Computed values

ZnCdSn₂O₆ (R3) was studied in AM05 (remark: doubtful: it includes the strain energy of another functional's geometry), where its formation energy equals -1.45 eV atom⁻¹.

Within PBE+U, MgCuVF6 (P-31c) is found to have a maximum local spin moment of 1.960 Bohr magnetons.

Co₄AgCu₃ (I4/mmm) was studied in DFT (PBE), where its D(E) averaged from about 0.2 eV below to about 0.2 eV above EF equals 0.997 states/eV per atom, its degree of spin polarisation around EF equals -71.34 % and its maximum local spin moment equals 1.802 Bohr magnetons.

Within SevenNet-l3i5 (machine-learned potential), Li₂PdSe₂ (Immm) (remark: without LO-TO splitting) is found to have a highest Γ-point phonon frequency of 417 cm⁻¹.

Within SCAN, WMoO6 (P4mm) (+1% biaxial strain in the (001) plane) is found to have a calculated smallest direct gap of 0.490 eV.

Within DFT (PBEsol), Mn₂IrCoGe₂ (P6̄m2) (+2% biaxial strain in the (0001) plane, other dimensions held) (remark: doubtful) is found to have a strain energy of 14.67 meV per atom.

Within DFT (PBE), NbMoS2Se2 (P3m1) (+1.6% biaxial strain in the (0001) plane) is found to have a D(E) averaged from about 0.2 eV below to about 0.2 eV above EF of 0.488 states/eV per atom.

Within r2SCAN meta-GGA, Ge2Bi2Te5 (Cm) is found to have a lattice parameter along the a axis of 13.78 Å, a b of 6.174 Å, a c of 9.723 Å, a ρ of 6.631 g/cm^3, an average nearest-neighbor distance of 2.846 Å and an angle between the a and c axes of the conventional cell of 133.3 degrees. Measurements on Ge2Bi2Te5 (trigonal, P-3m1) find a density of 7.28 g/cm³ (87 K, calculated from lattice parameters).

L12 PdAu₃ (Pm3̄m) was studied in MACE-MPA-0 (machine-learned potential), where its incompressibility equals 141 GPa.

Ti₃B₂Si (P6₃/mmc) (+0.8% biaxial strain in the (0001) plane) was studied in r2SCAN meta-GGA, where its D(E) averaged from about 0.4 eV below to about 0.4 eV above EF equals 0.541 states/eV per atom.

orthorhombic SiS₂ (+1.6% biaxial strain in the (001) plane) was studied in PBE+D3(BJ), where its lowest zone-centre optic mode frequency (negative when imaginary) equals 74.71 cm⁻¹, its one-third of the trace of the high-frequency dielectric tensor equals 4.111 and its orientationally averaged refractive index in the long-wavelength limit equals 2.027.

fluorite TiO2 (Fm-3m) was studied in MS2, where its hole effective mass (harmonic mean over directions) equals 0.576 mₑ. Experimentally, TiO2 (anatase, I41/amd) has a hole mass of 0.8 m_e.

Within DFT (PBEsol), PbGe₃Te₄ (Cm) is found to have a mean atomic volume of 28.1 Å^3/atom.

1T-HfSe2 (P-3m1) (+3% biaxial strain in the (0001) plane, other dimensions held) was studied in PBE+D3(BJ) (remark: without LO-TO splitting), where its highest Γ-point phonon frequency equals 205 cm⁻¹.

Within DFT (PBEsol), rock-salt AgCl (Fm3̄m) (at 4 GPa) is found to have a CBM effective mass of 0.25 mₑ. Experimentally, AgCl (Fm-3m) at ambient pressure has an electron mass of 0.302 m_e.

Au₅Ag₆Al₃ (P3m1) was studied in SevenNet-0 (machine-learned potential), where its lowest zone-centre optic mode frequency (negative when imaginary) equals 11.39 cm⁻¹.

Within Tersoff (force field), 4H-SiC (+1.5% biaxial strain in the (0001) plane, other dimensions held) (remark: without LO-TO splitting) is found to have a highest Γ-point phonon frequency of 971 cm⁻¹. In the lab, unstrained SiC (3-layer polytype, F-43m) shows a highest zone-centre phonon of 795 cm⁻¹ (Raman).

GeF₂ (P2₁2₁2₁) (+0.5% biaxial strain in the (100) plane) was studied in rev-vdW-DF2, where its maximum first-shell bond length around fluorine equals 1.921 Å and its strain perpendicular to the (100) plane equals -0.542 %.

Within DFT (PBE), Tl₂MnCoBr₆ (P3̄m1) (+0.75% biaxial strain in the (0001) plane) is found to have a mean atomic volume of 31.1 Å^3/atom.

Within DFT-LDA, Ga₂NP (P6̄m2) is found to have a formation energy of 0.24 eV atom⁻¹.

MoTiS4 (P-3m1) (+1.5% biaxial strain in the (0001) plane) was studied in GFN1-xTB (tight binding) (remark: doubtful: it relaxed to a cell whose proportions differ from the given one's by over 8%), where its D(E) averaged from about 0.4 eV below to about 0.4 eV above EF equals 0.459 states/eV per atom, its strain energy equals 4.519 meV per atom and its direction-averaged in-plane stress σip (positive for tension) equals 2.536 GPa.

Within HSE06@PBE, LiInCl4 (R-3m) (at 6 GPa) is found to have a calculated band-gap energy of 3.57 eV.

Within DFT (PBEsol), MgCu₃O₄ (Amm2) is found to have a formation energy of -0.97 eV atom⁻¹.

HgZnTe₂ (P4̄m2) was studied in Stillinger-Weber (force field), where its mean atomic volume equals 30.9 Å^3/atom.